Simulation summary

Within GFN1-xTB (tight binding), Al8As7P (Pmm2) is found to have a bulk modulus B_0 of 68 GPa. GeSi3 (P-4m2) (-1.5% isotropic strain within the (100) plane) was studied in GGA-PBEsol (remark: doubtful: the gap is so narrow that the bands may be crossed or inverted), where its computed lowest direct bandgap equals 0.247 eV. RbLiTa2O6 (R32) was studied in GGA-PBE, where its computed band gap equals 2.43 eV. Within GGA-PBEsol, Ge2SbScTe5 (P3m1) is found to have a hole eff. mass (directional harmonic avg.) of 0.130 m_e. Within GGA-PBE, Li4AgI5 (I4/mmm) is found to have a crystal density of 4.591 g/cm3, an average nearest-neighbor distance of 3.001 Å, a unit-cell parameter a of 4.284 Å, a unit-cell edge length c of 30.36 Å and an average I-site bond length (6 nearest neighbors) of 3.031 Å. TlScS2 (P6_3/mmc) (+2% isotropic strain within the (0001) plane) was studied in r²SCAN, where its mean high-frequency relative permittivity equals 7.976 and its directionally averaged long-wavelength refractive index equals 2.824. La2CoP2Se (P-6m2) was studied in MACE-MPA-0 (machine-learned potential), where its cell volume per atom equals 31.6 Å³/atom. NaCl-type RbBr was studied in LDA, where its conduction-band effective mass equals 0.35 m_e. BiSb3Se3Te3 (R3m) was studied in PET-MAD-S 1.6+D3(BJ) (machine-learned potential), where its lowest optical-branch frequency at the BZ center (negative for an imaginary mode) equals 17.89 cm⁻¹. Within HSE, HfTiS4 (P-3m1) (+2% biaxial strain in the (0001) plane, other dimensions held) is found to have a computed lowest direct bandgap of 1.022 eV. Within PBE0@PBE, Ge3Si13 (Cm) (uniaxial strain ε = +2% along [100]) is found to have a computed lowest direct bandgap of 1.749 eV. A free-standing 2D crystal of Al2SeS (in-plane ε_xx = ε_yy = +2%) was studied in HSE06@PBE, where its computed lowest direct bandgap equals 3.475 eV. SnGeSSe (P3m1) was studied in revTPSS, where its computed band gap equals 0.00 eV. Ga4TeSe2S (P3m1) was studied in LDA, where its hole eff. mass (directional harmonic avg.) equals 0.184 m_e. MgLa4Ni (F-43m) was studied in GGA-PBE, where its net spin moment equals 0.00 μB per atom. Within PET-MAD-S 1.6 (machine-learned potential), Hf2Si3Ge5 (I-4m2) is found to have a lowest optical-branch frequency at the BZ center (negative for an imaginary mode) of -27.14 cm⁻¹. HfSiO4 (Cmmm) was studied in r²SCAN (remark: without LO-TO splitting), where its highest optical phonon frequency at Γ equals 878 cm⁻¹. In the lab, HfSiO4 (I41/amd) shows a highest zone-centre phonon of 1018 cm⁻¹ (Raman spectroscopy). CdZn2O3 (Imm2) (+2% isotropic strain within the (001) plane) was studied in GGA-PBEsol, where its E_strained − E_unstrained equals 2.285 meV atom⁻¹ and its average of the two in-plane principal stresses (tension taken as positive) equals 1.361 GPa. In2GaPAs2 (P3m1) was studied in GGA-PBEsol (remark: without LO-TO splitting), where its highest optical phonon frequency at Γ equals 317 cm⁻¹. Nb (Im-3m) (-0.75% biaxial strain in the (001) plane) was studied in GGA-PBEsol, where its crystal density equals 8.887 g/cm3, its average nearest-neighbor distance equals 2.825 Å, its minimum first-shell distance around Nb equals 2.825 Å, its maximum distance from Nb to its first-shell neighbors equals 2.825 Å and its perpendicular strain ε_⊥ along the (001) normal equals 0.794 %. Measurements on unstrained Nb (bc cubic, Im-3m) find a density of 8.57 g/cm³ (293 K). Li5AgCl6 (C2/m) (-1% isotropic strain within the (010) plane) was studied in LDA, where its unit-cell parameter a equals 18.45 Å, its cell parameter along the b axis equals 3.593 Å, its unit-cell edge length c equals 6.143 Å, its crystal density equals 3.072 g/cm3, its average nearest-neighbor distance equals 2.484 Å and its minimum first-shell distance around Cl equals 2.456 Å. GaAlP2 (R3m) was studied in GGA-PBE, where its lowest optical-branch frequency at the BZ center (negative for an imaginary mode) equals 93.83 cm⁻¹. Within r²SCAN, FeNiB2 (Pmn2_1) is found to have an electronic density of states near the Fermi level (within about 0.4 eV) of 0.370 states/eV per atom. AlGaPAs (Pmc2_1) (0.5 GPa) was studied in HSE06@PBE, where its computed lowest direct bandgap equals 2.024 eV. Within PET-MAD-S 1.6 (machine-learned potential), Hf3TaNb2C6 (P-3m1) (+2.4% equibiaxial strain in (11-20), other strain components zero) is found to have an E_strained − E_unstrained of 24.24 meV atom⁻¹ and an average of the two in-plane principal stresses (tension taken as positive) of 13.02 GPa. Within GGA-PBE, CsLuSeTe (Pmm2) is found to have a computed band gap of 1.54 eV. Within GGA-PBE, 18R-ZnS (R3m) (+0.5% biaxial strain in the (0001) plane) is found to have a unit-cell parameter a of 3.869 Å, a unit-cell edge length c of 56.48 Å, a crystal density of 3.979 g/cm3, an average nearest-neighbor distance of 2.361 Å, a minimum first-shell distance around S of 2.358 Å and a maximum distance from S to its first-shell neighbors of 2.366 Å. As measured, unstrained ZnS (21R, R3m) has a = 3.82, c = 65.52 Å (hexagonal axes). As measured, unstrained ZnS (wurtzite, P63mc) has a density of 4.075 g/cm³. Within GGA-PBEsol, ZrSiO4 (P63mc) (+2% biaxial strain in the (0001) plane) is found to have a unit-cell parameter a of 5.946 Å, a unit-cell edge length c of 9.250 Å, a crystal density of 2.150 g/cm3, an average nearest-neighbor distance of 1.682 Å, a minimum first-shell distance around Si of 1.631 Å and a maximum distance from Si to its first-shell neighbors of 1.634 Å. In experiments on unstrained ZrSiO4 (α, I41/amd), the density is 4.7 g/cm³. SnGeSi2O8 (P2/m) was studied in MACE-MPA-0+D3(BJ) (machine-learned potential), where its lowest optical-branch frequency at the BZ center (negative for an imaginary mode) equals 154.5 cm⁻¹. ScZrRu3Ni3 (P-4m2) was studied in vdW-DF-cx, where its electronic density of states near the Fermi level (within about 0.2 eV) equals 0.997 states/eV per atom. Ba2ZrTiO6 (P4/mmm) (+1.5% uniaxial strain along [110], other dimensions held) was studied in GGA-PBEsol, where its computed band gap equals 1.78 eV. Measurements on unstrained Ba2ZrTiO6 (alloy, Pm-3m) find a band gap of 3.3 eV (diffuse reflectance). Within GGA-PBE, D0a TaNi3 (uniaxial strain ε = +0.5% along [001]) is found to have a cell volume per atom of 12.4 Å³/atom. When unstrained TaNi3 (Pmmn) is measured, the volume is 12.34 Å³/atom (diffraction).